Task: estimate the PBEsol result for GeSiO₄ (space group I4̄m2, no. 119) (using the SnSiO₄ cell parameters) (remark: without LO-TO splitting).
Answer: ω_max(Γ) 719 cm^-1

Task: estimate the PBE result for a free-standing 2D crystal of Sn₂ZnO₃ (biaxially strained in plane by +2%).
Answer: strain energy 4.944 meV atom⁻¹ and avg. in-plane σ2D (tension > 0) 1.085 N/m

Q: What does PBEsol give for SrTl2 (space group P63/mmc)?
A: The DOS within ~0.2 eV of EF is 0.272 states/eV per atom.

Q: What does PBEsol give for HfZrO₄ (space group I4₁/a, no. 88) ((001) plane strained biaxially by +3%) (remark: without LO-TO splitting)?
A: The ω_max(Γ) is 652 cm^-1.

Q: What does LDA give for SnPbSTe (space group R3m, no. 160) (using the HgPbSTe cell parameters)?
A: The DOS within ~0.2 eV of EF is 0.238 states/eV per atom and the mean carrier speed at the Fermi energy is 3.348 10⁵ m/s.

Task: estimate the PET-OMat-S (machine-learned potential) result for rock-salt YS (space group Fm3̄m, no. 225).
Answer: atomic volume 21.1 Å³ per atom
Measurements on it find a volume of 20.65 Å³/atom (diffraction).

Task: estimate the GW (G₀W₀@PBE) result for B₂AsSb (space group P4̄m2, no. 115) ((001) in-plane biaxial strain of +2%, no out-of-plane cell relaxation).
Answer: theoretical VBM–CBM gap 1.26 eV

Q: What does PBE give for Mg₃Zn₄S₂Se₅ (space group R3m, no. 160) (+2.25% shear deformation between [11̄00] and [0001])?
A: The directional harmonic mean hole mass ⟨1/mh*⟩⁻¹ is 0.393 m₀, the strain energy is 0.713 meV atom⁻¹ and the shear component of the stress tensor is 0.429 GPa.